In the lab, BaBiO3 (R-3) shows a volume of 16.52 Å³/atom (diffraction). When rhombohedral BaBiO3 (R-3) is calculated with M06-SX, the volume is 17 Å³ per atom. We ran r2SCAN on Ba3ZnO4 (R-3c) and found that its mean electronic relative permittivity is 3.976, its long-wavelength refractive index (mean over directions) is 1.994 and its birefringence (extraordinary less ordinary index) is -0.037. We ran r2SCAN+rVV10 on Co4PtNi (P6/mmm) (under 9 GPa pressure) and found that its density of states within about 0.2 eV of the Fermi level is 0.740 states/eV per atom, its spin polarisation near the Fermi level is -65.87 % and its largest spin moment on one atom is 2.057 μB. When Ti2ZnSb3 (P-4m2) is calculated with PBEsol+DMFT, the largest lasting moment of a d shell in the paramagnet is 0.218 μB, the largest instantaneous moment of a d shell is 1.679 μB and the mass enhancement of the quasiparticles is 1.214. We ran HSE03+SOC on Ag2PtCuAl2 (C2) (remark: doubtful: the cells may differ in a second way, such as a distortion that only some of them made, so their differences needn't come from the stated change) and found that its volume is 16 Å³ per atom. When SrSn2 (P-3m1) is calculated with vdW-DF2, the bulk modulus is 30 GPa. We ran PBEsol on ScPtGa (P6_3/mmc) and found that its lowest optical phonon at the zone centre (negative if imaginary) is 56.60 cm⁻¹. We ran HSE06 on Mn3AuN (P-4m2) and found that its density of states within about 0.4 eV of the Fermi level is 0.272 states/eV per atom and its largest spin moment on one atom is 3.964 μB.